r2SCAN run on Ti2Te3 [C2/m], (001) surface, 17.3 Å film finished: E_vac − E_VBM = 4.50 eV
LDA run on SrBe2PAs [I4mm], (100) surface, 7.4 Å film (remark: doubtful: the cells may differ in a second way, such as a distortion that only some of them made, so their differences needn't come from the stated change) finished: E_vac − E_VBM = 4.57 eV
HSEsol+SOC run on (0 1 0)-oriented Cs2PdTe2 surface [Immm, no. 71], 8.2 Å thick film finished: E_vac − E_VBM = 4.07 eV
GAM run on (1 1 0)-oriented Tl2Pb2Se3 surface [C2/m, no. 12], 8.2 Å thick film finished: E_vac − E_VBM = 4.45 eV
HSE12s run on (0 0 1)-oriented Ba2NbN3 surface [C2/c, no. 15], 19.7 Å thick film finished: E_vac − E_VBM = 4.20 eV
HSE06 run on Mg2MnSe3 [Imm2], (100) surface, 4.2 Å film (remark: not the ground state) finished: E_vac − E_VBM = 6.47 eV
HISS run on (1 1 0)-oriented Cs2Ni3S4 surface [Fmmm, no. 69], 7.6 Å thick film finished: E_vac − E_VBM = 3.69 eV
optB88-vdW run on HfZrSnS6 [R3], sheet, 1 layer finished: E_vac − E_VBM = 6.92 eV
PBEsol run on (1 0 0)-oriented Ba2Cu2O3 surface [C2/m, no. 12], 12.9 Å thick film finished: E_vac − E_VBM = 3.44 eV
MVS run on GeSe [R-3m, no. 166], two-dimensional crystal, 2-layer finished: E_vac − E_VBM = 4.51 eV [expt.: GeSe (orthorhombic layered, Pnma): ionisation energy = 5.48 eV (XPS)]
PBEsol run on Mg3Bi2 [R-3c], (0001) surface, 14.3 Å film finished: E_vac − E_VBM = 5.06 eV
HSE06 run on (0 1 0)-oriented Pb3S2Te surface [C2/c, no. 15], 19.5 Å thick film finished: E_vac − E_VBM = 4.88 eV
HSE12s run on (0 1 0)-oriented Cs6AlSb3 surface [P21/m, no. 11], 12.9 Å thick film finished: E_vac − E_VBM = 2.33 eV
r2SCAN run on (0 1 0)-oriented ordered Si0.5Ge0.5 surface [Cm, no. 8], 7.9 Å thick hydrogen-passivated film finished: E_vac − E_VBM = 4.71 eV
EV93 run on RbLi2SbBr6 [R-3], (11-20) surface, 10.3 Å film finished: E_vac − E_VBM = 6.14 eV
r2SCAN run on (11-20)-oriented Cs2K2HgSb2 surface [R-3m, no. 166], 9.1 Å thick film finished: E_vac − E_VBM = 2.87 eV